DFT results

Within PET-MAD-S 1.6 (machine-learned potential), ordered Ga₀.₂In₀.₈P₀.₄As₀.₆ (Imm2) (remark: without LO-TO splitting) is found to have a highest-frequency Γ mode without LO–TO splitting of 329 cm⁻¹.
Sr₆Ca₂N₄Se (R3m) (-0.8% biaxial strain in the (0001) plane) was studied in DFT (r2SCAN), where its volume per atom equals 26 Å^3/atom.
face-centered cubic Au (+3% uniaxial strain along [110], other dimensions held) was studied in DFT (r2SCAN), where its DOS near E_F (about ±0.2 eV) equals 0.275 states/eV per atom, its avg. Fermi velocity v_F equals 14.14 10⁵ m/s, its Drude plasma energy ħω_p averaged over directions equals 9.012 eV, its ρ × λ (directional average) equals 8.700 10⁻¹⁶ Ω m² and its uniaxial tensile stress (negative in compression) equals 4.888 GPa. In experiments on unstrained Au (Fm-3m), the plasma energy is 9 eV.
Within DFT (r2SCAN), TaMo₃ (Immm) (remark: without LO-TO splitting) is found to have a highest-frequency Γ mode without LO–TO splitting of 260 cm⁻¹.
MoPbO₄ (P2₁3) was studied in DFT (PBEsol), where its volume per atom equals 16 Å^3/atom. As measured, MoPbO4 (I41/a) has a volume of 14.88 Å³/atom (diffraction).
Within r²SCAN+SOC, KGdTe2 (R-3m) (+1.6% uniaxial strain along [0001]) is found to have a net spin moment of 1.7 μ_B/atom.
Within hybrid DFT (HSE06), Rb₂InBiI₆ (R3̄) (-3.6% biaxial strain in the (11-20) plane, other dimensions held) is found to have a calculated minimum vertical band gap of 0.675 eV.
Within DFT (LDA), Zr₂TiNi (P4/mmm) is found to have a Debye temperature Θ_D from the average sound velocity of 323.8 K.
TiCoCuAl (Pmm2) was studied in PET-OMat-S (machine-learned potential) (remark: without LO-TO splitting), where its highest-frequency Γ mode without LO–TO splitting equals 340 cm⁻¹.
SrSiN2 (I-42d) was studied in DFT (PBEsol), where its zero-frequency electronic refractive index (directional average) equals 2.281 and its optical anisotropy Δn (n_e − n_o) equals -0.081.
Within hybrid DFT (HSE06), Ba₂NaO₃ (Immm) is found to have a formation energy from the elements of -1.8 eV atom⁻¹.
Y₂CoNiB₂N₂ (P4̄m2) was studied in TPSS, where its formation energy from the elements equals -1.1 eV atom⁻¹.
Within rVV10, ordered PtSe₁.₂Te₀.₈ (P3m1) (+2.25% uniaxial strain along [11-20]) is found to have a frequency of the lowest Γ-point optical mode (negative values denote imaginary frequencies) of 19.71 cm⁻¹.
Within DFT (r2SCAN), MgZrN₂ (I4₁/amd) (-3% biaxial strain in the (001) plane, other dimensions held) is found to have a calculated minimum vertical band gap of 0.961 eV.
Within vdW-DF, Mo₂P₃ (P6̄m2) is found to have a volume per atom of 16 Å^3/atom.
PtGeS₂Se (C2/m) was studied in rVV10, where its m_h* (harmonic average over directions) equals 1.052 m₀.
Within DD-PBE0, 2H-SnS₂ (P3̄m1) (-3% uniaxial strain along [1-100], other dimensions held) is found to have a calculated minimum vertical band gap of 2.714 eV. Measurements on unstrained SnS2 (CdI2 type, P-3m1) find a smallest direct gap of 2.88 eV (single crystal, forbidden direct transitions, optical absorption).
ordered Na₀.₅Li₀.₅InO₂ (I4̄) was studied in RPA@r²SCAN (remark: doubtful: the cell and its end members may not have kept one structure), where its energy of mixing ΔE_mix (reference states: NaInO₂ and LiInO₂, both in space group I4̄2d) equals 34.64 meV/atom.
Cd8S2Te3Se3 (P1) was studied in hybrid DFT (HSE06), where its calculated energy band gap equals 1.6 eV.
Within hybrid DFT (HSE06), ordered AcLuTe₂.₅S₀.₅ (Cm) (-1.6% biaxial strain in the (010) plane) is found to have a volume per atom of 32 Å^3/atom.
Within PET-MAD-S 1.6 (machine-learned potential), ordered In₀.₂₅Ga₀.₅Al₀.₂₅Sb (P3m1) is found to have a formation energy from the elements of -0.2 eV atom⁻¹.
CdLaLuSiO6 (R3) (on the lattice of MgLaLuSiO6) was studied in BEEF-vdW, where its calculated energy band gap equals 4.2 eV.
Within PET-OMat-S (machine-learned potential), CuTa2Sb3 (P-4m2) is found to have a C44 of 80.97 GPa, a ν_VRH of 0.257, a longitudinal wave velocity of the polycrystalline aggregate of 4.475 km/s, a polycrystalline transverse sound velocity of 2.559 km/s and a Debye temperature Θ_D from the average sound velocity of 311.5 K.
L21-TiNi₂Al was studied in EAM (force field) (remark: without LO-TO splitting), where its highest-frequency Γ mode without LO–TO splitting equals 261 cm⁻¹.
Within DFT (PBEsol), AlNbO₄ (I4̄m2) (remark: without LO-TO splitting) is found to have a highest-frequency Γ mode without LO–TO splitting of 701 cm⁻¹.
Within DFT (r2SCAN), ordered GaP₀.₇₅Sb₀.₂₅ (Amm2) is found to have a mass density of 4.601 g cm⁻³, a mean nearest-neighbour distance of 2.396 Å, a cell length a of 3.975 Å, a unit-cell edge length b of 7.962 Å, a lattice parameter c of 11.26 Å and a mean bond length between the Ga site and its 4 nearest neighbours of 2.438 Å.
Within DFT (r2SCAN), NbNi₃ (Fmmm) is found to have a polycrystalline transverse sound velocity of 3.218 km/s and a Debye temperature Θ_D from the average sound velocity of 467.8 K.
Within DFT (r2SCAN), K2PdO3 (C2/m) is found to have a formation energy from the elements of -1.0 eV atom⁻¹.
Ge₂BiInTe₅ (Cm) was studied in hybrid DFT (HSE06), where its calculated minimum vertical band gap equals 0.880 eV and its m_h* (harmonic average over directions) equals 0.198 m₀.
Within BEEF-vdW, Se (Cmcm) is found to have a volume per atom of 36 Å^3/atom. In experiments on Se (P21/c), the volume is 30.28 Å³/atom (diffraction).
Within hybrid DFT (HSE06), cubic BaFeO3 (Pm-3m) (+1.2% biaxial strain in the (111) plane) is found to have a net spin moment of 0.8 μ_B/atom. Experiment gives unstrained BaFeO3 (cubic perovskite, Pm-3m) a saturation moment per atom of 0.7 μB (powder, in a saturating field, magnetisation).
Within Tersoff (force field), ordered Si₀.₅Ge₀.₅ (Imm2) (-1.6% biaxial strain in the (001) plane) is found to have a volume per atom of 22 Å^3/atom.